compound & space group & system & theory & result & experimental value \\
\hline
Tl2Lu2SnS5 & R3m & - & r2SCAN+rVV10 & heat of formation -1.4 eV per atom & - \\
iron(II,III) oxide & No. 141 & pH: 7 & a Pourbaix diagram (r2SCAN+U, with tabulated energies of ions and oxides) & thermodynamic driving force for aqueous decomposition at pH 7 and a potential of 1.23 V 0.16 eV per atom; fraction of non-O, non-H atoms dissolved or released as gas at pH 7 and 1.23 V 0.0 %; volume of O-bearing solid corrosion products normalized to the volume of material consumed (pH 7, 1.23 V) 1.0 & - \\
NaLiTiO3 & C2/m & - & HSE06 & calculated band gap E_g 4.8 eV & - \\
CsKO₂ & No. 31 & - & HSE06 & calculated band gap E_g 3.2 eV & - \\
LiSClO₃ & No. 1 & - & r²SCAN & volume per atom 19 Å³/atom & - \\
InSiSe₃ & No. 148 & - & HSE06 & calculated band gap E_g 1.7 eV & - \\
lithium molybdenum selenide & No. 147 & - & r2SCANh & magnetization M 0.0 μB/atom & - \\
ScBeP & No. 109 & - & r²SCAN & bulk modulus B_0 123 GPa & - \\
CsCoCrSe₂ & No. 119 & - & r²SCAN & density 5.35 g/cm^3; decomposition energy ΔE_d (compound minus competing phases) 127 meV atom⁻¹; cohesion energy 3.53 eV per atom; density of states at the Fermi energy 0.40 per eV per atom & - \\
Na₅Mn₂BiP₂ & No. 63 & - & r2SCAN+rVV10 & density 3.31 g/cm^3; decomposition energy ΔE_d (compound minus competing phases) 61 meV atom⁻¹; cohesion energy 2.78 eV per atom & - \\
LuPd2Pb & Pnma & - & r²SCAN & magnetization M 0.0 μB/atom & - \\
potassium nitrate & No. 160 & - & PBE & calculated minimum direct energy gap 3.04 eV & - \\
Pd15Tl3Bi2 & P4/mmm & - & r²SCAN & density 12.98 g/cm^3; decomposition energy ΔE_d (compound minus competing phases) 24 meV atom⁻¹; cohesion energy 3.85 eV per atom; density of states at the Fermi energy 0.49 per eV per atom & - \\
Li₂MgAl & No. 225 & - & r²SCAN & magnetization M 0.0 μB/atom & - \\
ScFe₂H₄ & No. 88 & - & r²SCAN & magnetization M 0.8 μB/atom & - \\
VReBr₆ & No. 146 & - & r2SCAN+U+rVV10 & volume per atom 27 Å³/atom & - \\
NaCuS & No. 129 & - & DD-r2SCANH with spin-orbit coupling & smallest vertical gap relative to the band gap E_g, both from DD-r2SCANH 0.00 eV & - \\
TlIrOCl₄ & No. 12 & - & vdW-DF3-opt2 & magnetization M 0.0 μB/atom & - \\
BaHgGeSe4 & Ama2 & - & PBE & density 5.47 g/cm^3; decomposition energy ΔE_d (compound minus competing phases) -18 meV atom⁻¹; cohesion energy 3.15 eV per atom & density 5.812 g/cm³ (orthorhombic, 153 K, calculated from lattice parameters, X-ray) \\
Mn₃Nb₆O₁₁ & No. 164 & - & r2SCAN+U & volume per atom 12 Å³/atom & - \\
RbCu₂TaO₅ & No. 123 & - & r2SCAN+rVV10 & max. AM spin splitting 0.28 eV; average AM spin splitting 0.038 eV; energy by which the lowest altermagnetic ordering is favored over its best non-AM competitor 0.0 meV per magnetic atom & - \\
Mo₄NiP & No. 124 & - & r²SCAN & magnetization M 0.0 μB/atom & - \\
Mn₂BeAs₂ & No. 137 & - & r²SCAN & maximum on-site magnetic moment 3.87 Bohr magnetons; saturation magnetization 0.00 T; ferromagnetic stabilization energy relative to the lowest competing magnetic order -432 meV per magnetic atom & - \\
Co₇O₈ & No. 119 & - & r2SCAN+U & heat of formation -1.1 eV per atom & - \\